DFT results

We ran r²SCAN+D3(BJ) on WAsI (Pm) (-3% biaxial strain in the (001) plane) and found that its mean atomic volume is 22.5 A^3/atom.

We ran PBEsol on Pd3Cd3Sb2 (Pm) (+1% biaxial strain in the (010) plane) and found that its mean atomic volume is 19.3 A^3/atom.

We ran PET-MAD-S 1.6 (machine-learned potential) on ZrTaNb4N6 (P3m1) (+0.75% biaxial strain in the (0001) plane) and found that its mean atomic volume is 11.0 A^3/atom.

We ran PET-MAD-S 1.6 (machine-learned potential) on TiSiC2 (P3m1) (-0.5% uniaxial strain along [0001]) and found that its mean atomic volume is 11.7 A^3/atom.

When Ta3NbC4 (I4/mmm) (-1.5% uniaxial strain along [100]) is calculated with PBEsol, the mean atomic volume is 10.8 A^3/atom.

We ran PBEsol on In3Al4P3As4 (R3m) (-1.6% biaxial strain in the (0001) plane) and found that its mean atomic volume is 23.4 A^3/atom.

When Mg2GeSnN4 (Pc) (+1% biaxial strain in the (001) plane) is calculated with PBE, the mean atomic volume is 13.4 A^3/atom.

We ran MACE-MPA-0 (machine-learned potential) on VTaO4 (P21) and found that its mean atomic volume is 10.7 A^3/atom.

We ran PBE on InScN2 (R3m) and found that its mean atomic volume is 15.3 A^3/atom.

We ran PBE on K3SbTe4 (R3c) (-1.6% uniaxial strain along [11-20]) and found that its mean atomic volume is 40.6 A^3/atom.

When Ge2HfSnO6 (P4/m) is calculated with MACE-MPA-0 (machine-learned potential), the mean atomic volume is 12.9 A^3/atom.

We ran r2SCAN on Pt4GeSi3 (Cmc21) (-1% biaxial strain in the (001) plane) and found that its mean atomic volume is 15.3 A^3/atom.

We ran PET-OMAD-S (machine-learned potential) on 3C-gallium(III) phosphide and found that its mean atomic volume is 20.1 A^3/atom. When it is measured, the volume is 20.24 Å³/atom (diffraction).

When SiS2-type beryllium dichloride (+3% uniaxial strain along [001]) is calculated with r²SCAN+D3(BJ), the mean atomic volume is 22.0 A^3/atom. In experiments on unstrained BeCl2 (Ibam), the volume is 22.58 Å³/atom (diffraction).

When TiSiO4 (Cmmm) (+4.5% uniaxial strain along [001]) is calculated with revPBE, the mean atomic volume is 9.7 A^3/atom.

When Si2GeSn (P3m1) (+0.5% uniaxial strain along [0001]) is calculated with LDA, the mean atomic volume is 23.6 A^3/atom.

When CaZn2P2 (P-3m1) (-2% uniaxial strain along [0001]) is calculated with PBEsol+D3(BJ), the mean atomic volume is 17.6 A^3/atom. Experiment gives unstrained CaZn2P2 (P-3m1) a volume of 19.31 Å³/atom (diffraction).

When PbZrO2Se (P4/mmm) (at 7.5 GPa) is calculated with PET-OMat-S (machine-learned potential), the mean atomic volume is 18.0 A^3/atom.

We ran vdW-DF-C09 on CsCl-type LiAg (Pm-3m) (-2% uniaxial strain along [110]) and found that its mean atomic volume is 14.9 A^3/atom. In experiments on unstrained LiAg (Pm-3m), the volume is 15.90 Å³/atom (diffraction).

We ran r2SCAN on NiRu2 (Immm) and found that its mean atomic volume is 12.6 A^3/atom.

When Hf4Cr3N7 (C2/m) is calculated with SevenNet-l3i5 (machine-learned potential), the mean atomic volume is 10.6 A^3/atom.

We ran MACE-MPA-0 (machine-learned potential) on tetragonal calcium dichloride (at 1.5 GPa) and found that its mean atomic volume is 28.0 A^3/atom. In the lab, CaCl2 (Pnnm) at ambient pressure shows a volume of 28.09 Å³/atom (diffraction).

We ran PET-OMat-S (machine-learned potential) on mercuric telluride (P63/mmc) and found that its mean atomic volume is 35.7 A^3/atom. In experiments on HgTe (F-43m), the volume is 34.01 Å³/atom (diffraction).

When Au2PTe3I2 (Pm) (+1% biaxial strain in the (001) plane) is calculated with PBE, the mean atomic volume is 30.9 A^3/atom.

We ran r2SCAN on KNa2CuO2 (I4mm) and found that its mean atomic volume is 16.8 A^3/atom.

We ran r2SCAN on LiMgAuSn (F-43m) and found that its mean atomic volume is 18.2 A^3/atom. Experimentally, it has a volume of 16.89 Å³/atom (diffraction).

We ran PBEsol on Ga2O3 (R3m) and found that its mean atomic volume is 10.3 A^3/atom. In the lab, Ga2O3 (C2/m) shows a volume of 10.44 Å³/atom (273 K, diffraction).

When SnHfSi2O8 (Imm2) is calculated with PET-OMAD-S (machine-learned potential), the mean atomic volume is 10.1 A^3/atom.

When LaNiSi (I41md) is calculated with WC, the mean atomic volume is 19.7 A^3/atom.

We ran PBE+D3(BJ) on WMoSe4 (C2/m) and found that its mean atomic volume is 19.8 A^3/atom.

We ran LDA on ScInAlN3 (I4mm) (+1.5% biaxial strain in the (001) plane) and found that its mean atomic volume is 10.7 A^3/atom.

When NiWMo2 (Cmm2) (-0.8% uniaxial strain along [100]) is calculated with PBE, the mean atomic volume is 14.7 A^3/atom.